Calculated properties

rhombohedral Al₂As₃Ga₃N₂ (R3m, rhombohedral), (11-20) slab, 5.5 Å film by HSE03 → computed electronic band gap 1.0 eV
chalcopyrite CdGeAs2 (I-42d) by hybrid DFT (HSE06) → computed electronic band gap 0.5 eV; vs experiment: band gap = 0.54 eV (298 K)
monoclinic Al₃As₃InSb (Cm, monoclinic), (010) slab, 6.3 Å film by DFT (LDA) → computed electronic band gap 0.4 eV
cubic EuPd₃ (Pm-3m, cubic) by hybrid DFT (HSE06) → computed electronic band gap 0.0 eV
tetragonal Au₆CuIn₂ (P4₂/mnm, tetragonal) by hybrid DFT (HSE06) → computed electronic band gap 0.0 eV
Pd5Ag (Cmmm), (010) surface, 5.9 Å film by rev-vdW-DF2 → computed electronic band gap 0.0 eV
tetragonal Fe₂Ge₂Yb (I4/mmm, tetragonal), (100) slab, 5.8 Å film by hybrid DFT (HSE06) → computed electronic band gap 0.0 eV; vs experiment: bulk Fe2Ge2Yb (I4/mmm): band gap = 0 eV (a metal, no gap)
monoclinic IrSi (P2₁/c, monoclinic), (100) slab, 8.4 Å film by optPBE-vdW → computed electronic band gap 0.0 eV
tetragonal Sb₂Ti₅Zn (I4/mcm, tetragonal), (101) slab, 11.4 Å film by DFT-PBEsol → computed electronic band gap 0.0 eV
monoclinic Cd₂N₃Ta (C2/m, monoclinic) by hybrid DFT (HSE06) → computed electronic band gap 2.2 eV
HfZr3N4 (P4/mmm), (110) surface, 11.4 Å film by hybrid DFT (HSE06) → computed electronic band gap 0.0 eV
rhombohedral Be₂MgS₅Zn₂ (R3m, rhombohedral), (11-20) slab, 7.3 Å film by hybrid DFT (HSE06) → computed electronic band gap 4.2 eV
tetragonal Au₅GaSr (I-4m2, tetragonal), (100) slab, 7.1 Å film by TASK → computed electronic band gap 0.0 eV
Al₆SeTe₅, sheet by WC → computed electronic band gap 1.7 eV
monoclinic CoNb₃Sb (P2₁/m, monoclinic) by hybrid DFT (HSE06) → computed electronic band gap 0.0 eV
rhombohedral CoNi₂Pd (R3m, rhombohedral), (11-20) slab, 6.4 Å film by DFT-PBEsol → computed electronic band gap 0.0 eV